| Crystal | Symmetry | Case | Theory | Remark | Result | measured |
|---|---|---|---|---|---|---|
| Cd2Sn2PSb3 | C2 | +1.2% biaxial strain in the (001) plane | r2SCAN meta-GGA | - | strain-induced change in total energy 2.018 meV atom⁻¹; ⟨σ_∥⟩ (tension positive) 0.866 GPa | - |
| Zn2Cd2SSeTe2 | Amm2 | -1.6% biaxial strain in the (001) plane | MACE-MPA-0+D3(BJ) (machine-learned potential) | - | atomic volume 27 A^3/atom | - |
| Rb2TlRuF6 | Fm-3m | - | r2SCAN meta-GGA | - | formation energy -2.4 eV atom⁻¹ | - |
| SrB₂S₄ | I4/m | - | PET-MAD-S 1.6 (machine-learned potential) | - | formation energy -1.1 eV atom⁻¹ | - |
| α-N | Pa-3 | -3.6% uniaxial strain along [110] | PET-OMat-S+D3(BJ) (machine-learned potential) | - | strain-induced change in total energy 0.570 meV atom⁻¹; σ_uniaxial (tensile > 0) -0.239 GPa | - |
| VFe₃ | Pm-3n | - | MS-B86bl | doubtful | density of states within about 0.2 eV of the Fermi energy 0.634 states/eV per atom; degree of spin polarisation around E_F 1.42 %; largest atomic spin magnetic moment 2.339 μB | - |
| Ag₄InSn₂Sb | Pmm2 | - | PET-OMat-S (machine-learned potential) | - | bulk modulus B 58 GPa | - |
| CuGaTeS | Cc | -2% biaxial strain in the (001) plane | HSE06 hybrid DFT | - | maximum distance from Cu to its first-shell neighbors 2.590 Å; ε_⊥ (normal to the (001) plane) 2.289 % | - |
| V₃PdN | Pm-3m | - | DFT (PBEsol) | without LO-TO splitting | highest-frequency Γ mode without LO–TO splitting 733 cm⁻¹ | - |
| PuGaSn | P6/mmm | - | AM05 | - | computed bandgap 0.0 eV | - |
| Ti₂P₂O₉ | P2₁/c | - | HSE06 hybrid DFT | doubtful | average electron effective mass 5.28 m_0 | - |
| ordered Sb₂S₁.₅Se₁.₅ | - | 2D sheet | SCAN | - | average electron effective mass 0.22 m_0 | - |
| KNaBeGeCl6 | R3 | - | r2SCAN meta-GGA | - | computed bandgap 4.6 eV | - |
| InSb₂Se₄ | Cm | R3m order | rev-vdW-DF2 | - | atomic volume 27 A^3/atom | - |
| Pd₃B₂ | Imma | - | DFT (PBEsol) | - | density of states within about 0.2 eV of the Fermi energy 0.287 states/eV per atom | - |
| NbZrAl₄ | F-43m | - | MGGAC | - | density of states within about 0.2 eV of the Fermi energy 0.372 states/eV per atom | - |
| distrontium stannate | P4₂/ncm | +1% uniaxial strain along [001], other dimensions held | TPSS | - | computed smallest direct gap 3.070 eV | unstrained Sr2SnO4 (Cmce): optical gap = 4.6 eV (roughly, at an unstated temperature, by optical absorption) |
| ZrPd₂Sb | P6₃/mmc | on the lattice of ZrNi2Sb | DFT (PBEsol) | - | elastic modulus C33 410.1 GPa; elastic modulus C44 86.62 GPa; VRH Poisson's ratio 0.385; polycrystalline longitudinal sound velocity 6.148 km/s; polycrystalline transverse sound velocity 2.657 km/s; Debye temperature (elastic) 358.4 K | - |
| CdSbSe₂I | C2/m | - | DFT (PBEsol) | - | formation energy -0.5 eV atom⁻¹ | - |
| scandium digermanate | C2/c | - | DFT-LDA | doubtful | directional harmonic mean hole mass ⟨1/m_h*⟩⁻¹ 3.197 m_0 | - |
| r-boron monosulfide | R-3m | - | HSE06 hybrid DFT | - | computed smallest direct gap 4.306 eV | - |
| K2LiAg3V2O8 | P-4 | -2% biaxial strain in the (001) plane | r2SCAN meta-GGA | doubtful | directional harmonic mean hole mass ⟨1/m_h*⟩⁻¹ 1.713 m_0 | - |
| CaCoS2O8 | C2/m | spins 120° spiral | DFT (PBEsol) | - | net magnetic moment μ 0.0 μ_B/atom | - |
| C₄N₅Te₃ | P-1 | - | HSE06+D3(BJ) | - | density of states within about 0.4 eV of the Fermi energy 0.161 states/eV per atom | - |
| CdAl2Te4 | P-42m | on the lattice of ZnAl2Te4 | WC | - | computed smallest direct gap 1.515 eV | - |
| KSrSb | P63/mmc | - | PBEsol+D3 | - | atomic volume 33 A^3/atom | - |
| CaPdP | P6₃/mmc | - | HSE06 hybrid DFT | doubtful: it includes the strain energy of another functional's geometry | formation energy -1.1 eV atom⁻¹ | - |
| W₂CoPt₂Ni | P4mm | on the lattice of Fe2CoPt2Ni | r2SCAN meta-GGA | - | average nearest-neighbor distance ⟨d_NN⟩ 2.539 Å; average W-site bond length (12 nearest neighbors) 2.683 Å | - |
| CoPd₂ | Cmcm | spins up-up-down-down | DFT-LDA | - | net magnetic moment μ 0.0 μ_B/atom | - |
| MgGa₂Te₄ | Aem2 | - | HSE12 | - | computed bandgap 2.0 eV | - |
| Zr₂CrAg | P4/mmm | - | DFT (PBEsol) | - | density of states within about 0.2 eV of the Fermi energy 1.034 states/eV per atom; avg. Fermi velocity v_F 3.037 10⁵ m/s | - |
| TaCu₆Al₅ | Cmmm | +2.4% biaxial strain in the (001) plane | r2SCAN meta-GGA | - | length of lattice vector a 4.170 Å; cell parameter along the b axis 12.82 Å; c-axis length 6.039 Å; crystal density 7.172 g/cm3; average nearest-neighbor distance ⟨d_NN⟩ 2.522 Å; minimum first-shell distance around Ta 2.676 Å | - |